DFT results

We ran PBEsol on RhAuAg4 (Pmmm) and found that its bulk modulus K is 147 GPa. We ran HSE06 on HfSnO4 (Cmmm) (-0.75% biaxial strain in the (100) plane) and found that its computed band gap is 4.20 eV. When cobalt monosilicide (CoSi) (Pnma) (biaxial ε_∥ = +2.4%, (001) plane) is calculated with GFN1-xTB (tight binding) (remark: doubtful: it relaxed to a cell whose proportions differ from the given one's by over 8%; without LO-TO splitting), the ω_max(Γ) is 401 cm⁻¹. Experimentally, unstrained CoSi (B20 cubic, P213) has a highest zone-centre phonon of 423.4 cm⁻¹ (single crystal, 40 K, inelastic neutron scattering). We ran r2SCAN+D3(BJ) on NaSbOCl4 (C2/m) and found that its hole eff. mass (directional harmonic avg.) is 2.294 m_e, its arithmetic mean of the Voigt and Reuss shear moduli is 15.70 GPa, its Young's modulus (Voigt–Reuss–Hill average) is 39.77 GPa and its polycrystalline Poisson's ratio ν (Hill average) is 0.267. When Au3NbTe4 (P-43m) is calculated with PBEsol+DMFT, the highest long-lived on-site d-electron moment in the paramagnetic (PM) phase is 0.047 μ_B and the highest instantaneous on-site magnetic moment of the d electrons is 1.743 μ_B. When Y2Zn6Ga (P-3m1) is calculated with HSE06, the computed band gap is 0.00 eV. When wurtzite cadmium telluride (P6_3mc) (+3% biaxial strain parallel to (11-20), zero out-of-plane strain) is calculated with r²SCAN, the computed smallest valence-to-conduction band gap at the same k-point is 0.926 eV. Experiment gives CdTe (P63mc) a band gap of 1.47 eV (film, UV-Vis absorption). When Cu2CdSiTe3Se (Cm) is calculated with AK13, the CBM effective mass is 0.29 m_e. We ran PBEsol+DMFT on MoHfTaC3 (Imm2) and found that its highest long-lived on-site d-electron moment in the paramagnetic (PM) phase is 0.116 μ_B, its highest instantaneous on-site magnetic moment of the d electrons is 1.744 μ_B and its quasiparticle mass enhancement is 1.071. We ran MS-B86bl on AlB3N4 (Cm) (+0.8% uniaxial deformation along [100]) and found that its computed smallest valence-to-conduction band gap at the same k-point is 3.389 eV. When GaAl3P2As2 (R3m) is calculated with r²SCAN, the volume per atom is 21.6 Å³/atom. We ran r2SCAN+SOC on RhCu2Ga (P4/mmm) (+1% uniaxial deformation along [110]) and found that its N(E) within ~0.2 eV of E_F is 0.218 states/eV per atom, its Fermi-surface average of v_F is 6.865 10⁵ m/s, its energy difference ΔE with respect to the unstrained lattice is 0.926 meV atom⁻¹ and its axial stress under uniaxial loading (tensile positive) is 2.444 GPa. When Ag2ZnPbTe4 (I-42m) (under 2 GPa pressure) is calculated with HSE06, the N(E) within ~0.2 eV of E_F is 0.078 states/eV per atom. When B2 MnPd is calculated with rVV10 (remark: not the ground state; doubtful), the Fermi-surface average of v_F is 4.778 10⁵ m/s. When Cu2AlBS4 (I-4) is calculated with PET-OMAD-S (machine-learned potential), the formation energy per atom is -0.62 eV atom⁻¹. When Ti4ZnInO2 (P-6m2) (biaxial ε_∥ = -2.4%, (10-10) plane) is calculated with PET-OMAD-S (machine-learned potential), the lowest optical phonon frequency at Γ (imaginary shown as negative) is 75.01 cm⁻¹.